Hf2TiC3 in P-3m1 was studied in SevenNet-0 (machine-learned potential), where its compression modulus equals 247 GPa.
Within PBEsol, InI in P63/mmc is found to have a compression modulus of 17 GPa.
fluorite CdF2 in Fm-3m (at 2.5 GPa) was studied in PET-OMAD-S (machine-learned potential), where its compression modulus equals 118 GPa. Experiment gives CdF2 (fluorite, Fm-3m) at ambient pressure a bulk modulus of 100.53 GPa (295 K, isothermal, ultrasonic pulse).
Within PBEsol, Ni3Hf2S2 in R-3m is found to have a compression modulus of 157 GPa.
Within PBEsol, SiSn in P3m1 is found to have a compression modulus of 62 GPa.
Within MACE-MPA-0 (machine-learned potential), Mg3PbS4 in Pm-3m is found to have a compression modulus of 58 GPa.
Within LDA, HfZn3 in Fm-3m is found to have a compression modulus of 137 GPa.
Within PET-OMAD-S (machine-learned potential), β-cristobalite SiO2 in I-42d is found to have a compression modulus of 22 GPa. Experiment gives SiO2 (amorphous) a bulk modulus of 37.8 GPa (298 K).
Within PBEsol, B2 HfRu is found to have a compression modulus of 217 GPa.
Within PBE, ZnSe (at a pressure of 2 GPa) is found to have a compression modulus of 65 GPa. Experimentally, ZnSe (zincblende, F-43m) at ambient pressure has a bulk modulus of 62 GPa (ultrasonic).
ordered NaI0.25Cl0.75 in Pm-3m was studied in PET-OMAD-S (machine-learned potential), where its compression modulus equals 22 GPa.
Within PBEsol, L12 YIn3 (using the YSn3 cell parameters) is found to have a compression modulus of 49 GPa.
Within PBEsol, CdGeN2 in R-3m is found to have a compression modulus of 189 GPa.
LaPb3 in Pm-3m was studied in PBEsol, where its compression modulus equals 55 GPa.
tetragonal rutile SnO2 (biaxially strained by -3% in the (001) plane) was studied in PBEsol, where its compression modulus equals 231 GPa. In experiments on unstrained SnO2 (P42/mnm), the bulk modulus is 212.3 GPa (adiabatic).
ordered Hf0.75Zr0.25N in P-6m2 was studied in r2SCAN, where its compression modulus equals 272 GPa.
Within MACE-MPA-0+D3(BJ) (machine-learned potential), ZnCS3 in R-3c is found to have a compression modulus of 69 GPa.
Be2TeSe in P-4m2 was studied in PET-OMAD-S (machine-learned potential), where its compression modulus equals 67 GPa.
Within PBEsol, hcp Ag (starting from hexagonal close packing) is found to have a compression modulus of 117 GPa. Experimentally, Ag (fcc, Fm-3m) has a bulk modulus of 100.7 GPa.
Within PET-MAD-S 1.6 (machine-learned potential), AuPd2InSn2 in P-3m1 is found to have a compression modulus of 80 GPa.
Within PBE, antifluorite Na2S in Fm-3m is found to have a compression modulus of 28 GPa. Experimentally, Na2S (Fm-3m) has a bulk modulus of 49.4 GPa (antifluorite).
NaZnF3 in Pm-3m was studied in PBEsol, where its compression modulus equals 82 GPa. Measurements on NaZnF3 (Pnma) find a bulk modulus of 64.98 GPa (powder, synchrotron X-ray diffraction in a diamond anvil cell).
Within PET-OMAD-S (machine-learned potential), C15 SrIr2 is found to have a compression modulus of 157 GPa. Experimentally, it has a bulk modulus of 148.7 GPa (cubic Laves phase C15 (MgCu2 type)).
Pb4TeSe3 in Pm-3m was studied in LDA, where its compression modulus equals 58 GPa.
NbIr3 in Pm-3m was studied in r2SCAN, where its compression modulus equals 339 GPa.
Within PET-OMAD-S (machine-learned potential), GaAl2As3 in P3m1 is found to have a compression modulus of 66 GPa.
Within PBEsol, TiNi2Al in Fm-3m is found to have a compression modulus of 180 GPa.
Within PET-MAD-S 1.6 (machine-learned potential), Zr2RuN in P63/mmc is found to have a compression modulus of 192 GPa.
Within LDA, beta-CoGa is found to have a compression modulus of 218 GPa.
CsAu in Pm-3m (biaxially strained by +0.8% in the (110) plane) was studied in PBEsol, where its compression modulus equals 14 GPa.
cubic BaCl2 in Fm-3m was studied in PET-OMAD-S (machine-learned potential), where its compression modulus equals 32 GPa. Experiment gives BaCl2 (Pnma) a bulk modulus of 47.2 GPa.
Within PBEsol, HfV3N4 in P4/mmm is found to have a compression modulus of 296 GPa.